{"compound": "bcc Rb", "system": "external pressure of 6 GPa", "method": "PBE+SOC", "calculated band gap [eV]": 0.00, "measured": "Rb (Im-3m) at ambient pressure: band gap 0 eV (a metal, no gap)"}
{"compound": "Ga4Sr", "space_group": "I4/mmm, no. 139", "method": "r²SCAN", "lattice constant a [Å]": 4.422, "lattice constant c [Å]": 10.70, "density [g/cm³]": 5.819, "mean distance to the nearest neighbour [Å]": 2.731, "measured": "a = 4.43, c = 10.71 Å (BaAl4 type)"}
{"compound": "Au", "space_group": "Fm-3m, no. 225", "method": "GGA-PBEsol", "lattice constant a [Å]": 4.080, "density [g/cm³]": 19.27, "mean distance to the nearest neighbour [Å]": 2.885, "mean distance from Au to its 12 nearest neighbours [Å]": 2.885, "measured": "a = 4.079 Å (cubic, 300 K), density 19.3 g/cm³ (native gold)"}
{"compound": "wurtzite AlN", "method": "PET-OMAD-S+D3(BJ) (machine-learned potential)", "mean lattice thermal conductivity at 300 K [W/(m K)]": 332.9, "lattice thermal conductivity across the c axis at 300 K [W/(m K)]": 346.2, "lattice thermal conductivity along the c axis at 300 K [W/(m K)]": 306.5, "mean lattice thermal conductivity at 300 K with a single isotope of each element [W/(m K)]": 333.4, "measured": "thermal conductivity 170 W/(m K) (packaging material), thermal conductivity 2.5 W/(cm K), or 250 W/(m K) (single crystal, 300 K, grown by sublimation), thermal conductivity 260 W/(m K) (wurtzite)"}
{"compound": "zinc-blende CdTe", "space_group": "F-43m", "system": "+1% biaxial strain in the (001) plane", "method": "PET-OMAD-S+D3(BJ) (machine-learned potential)", "volume [Å³/atom]": 33.1, "measured": "unstrained CdTe (F-43m): volume 34.01 Å³/atom (diffraction)"}
{"compound": "CSi3", "space_group": "R3m, no. 160", "method": "LDA", "density of states within about 0.2 eV of the Fermi level [states/eV per atom]": 0.179, "mean Fermi velocity [10⁵ m/s]": 6.749}
{"compound": "B2 NiAl", "method": "GGA-PBEsol", "volume [Å³/atom]": 11.7, "measured": "volume 11.96 Å³/atom (diffraction)"}
{"compound": "K3CsCl4", "space_group": "Pm-3m, no. 221", "method": "GGA-PBE", "remark": "doubtful", "hole mass (harmonic mean over directions) [m_e]": 1.376}
{"compound": "In", "space_group": "I4/mmm", "system": "at 1.5 GPa", "method": "GGA-PBEsol", "remark": "doubtful: the cell's symmetry or starting geometry may have kept it from a lower structure", "lattice constant a [Å]": 3.325, "lattice constant c [Å]": 4.485, "mean distance to the nearest neighbour [Å]": 3.249, "shortest distance from In to its first shell of neighbours [Å]": 3.249, "longest distance from In to its first shell of neighbours [Å]": 3.325, "measured": "In (face-centred tetragonal, I4/mmm) at ambient pressure: a = 4.594 Å (face-centred tetragonal cell)"}
{"compound": "NaSbF6", "space_group": "Fm-3m", "system": "-1.5% uniaxial strain along [111]", "method": "GGA-PBEsol", "remark": "doubtful", "hole mass (harmonic mean over directions) [m_e]": 5.128}
{"compound": "zinc-blende ZnSe", "space_group": "F-43m", "system": "-1% biaxial strain in the (111) plane", "method": "PET-OMat-S (machine-learned potential)", "volume [Å³/atom]": 23.3, "measured": "unstrained ZnSe (F-43m): volume 22.55 Å³/atom (diffraction)"}
{"compound": "antifluorite Rb2Se", "method": "WC", "remark": "doubtful", "hole mass (harmonic mean over directions) [m_e]": 2.432}
{"compound": "SrGaGeH", "space_group": "P3m1", "system": "+1% biaxial strain in the (0001) plane", "method": "GGA-PBEsol", "volume [Å³/atom]": 18.8}
{"compound": "vacancy-ordered double perovskite Cs2TeI6", "system": "external pressure of 2 GPa", "method": "r²SCAN", "remark": "without LO-TO splitting", "highest zone-center phonon frequency [cm-1]": 169}
{"compound": "frankdicksonite (BaF2)", "system": "under uniaxial strain of +1.5% in the [110] direction", "method": "MS2", "remark": "doubtful", "hole mass (harmonic mean over directions) [m_e]": 4.071}
{"compound": "TaAs2", "space_group": "C2/m, no. 12", "method": "GGA-PBEsol", "remark": "without LO-TO splitting", "highest zone-center phonon frequency [cm-1]": 279, "measured": "highest zone-centre phonon 286.3 cm⁻¹ (monoclinic, single crystal, 10 K, polarized Raman scattering)"}
{"compound": "t-ZrO2", "system": "uniaxial [110] strain of +3%, laterally clamped", "method": "GGA-PBE", "mean electron effective mass [m_e]": 0.78}
{"compound": "zinc-blende AlAs", "space_group": "F-43m, no. 216", "system": "(110)-plane biaxial strain: -0.8%", "method": "WC", "remark": "doubtful: the result may have an error that comes from the set-up or the analysis", "mean electron effective mass [m_e]": 0.31, "measured": "unstrained AlAs (F-43m): electron mass 0.35 m_e (density-of-states, approximate)"}
{"compound": "Sn2GeSi", "space_group": "P-4m2, no. 115", "system": "(001)-plane biaxial strain: +2.4%", "method": "GGA-PBEsol", "volume [Å³/atom]": 28.5}
{"compound": "GeC", "space_group": "R-3m, no. 166", "method": "GGA-PBEsol", "elastic constant C13 [GPa]": 35.98, "elastic constant C33 [GPa]": 420.9, "elastic constant C44 [GPa]": 98.09, "Poisson's ratio (Hill average)": 0.179, "longitudinal speed of sound in a polycrystal [km/s]": 7.716, "transverse speed of sound in a polycrystal [km/s]": 4.826}
{"compound": "Li", "space_group": "Fm-3m", "method": "GGA-PBEsol", "calculated band gap [eV]": 0.00, "measured": "Li (bcc, Im-3m): band gap 0 eV (a metal, no gap)"}
{"compound": "B3 AlP", "method": "LDA", "calculated band gap [eV]": 1.41, "measured": "band gap 2.45 eV (300 K)"}
{"compound": "Mg2Si", "space_group": "Fm-3m", "system": "-1.5% uniaxial strain along [001]", "method": "PET-OMat-S (machine-learned potential)", "volume [Å³/atom]": 21.3, "measured": "unstrained Mg2Si (Fm-3m): volume 21.34 Å³/atom (diffraction)"}
{"compound": "Ta2HfCN2", "space_group": "P3m1, no. 156", "method": "r²SCAN", "density of states within about 0.2 eV of the Fermi level [states/eV per atom]": 0.361}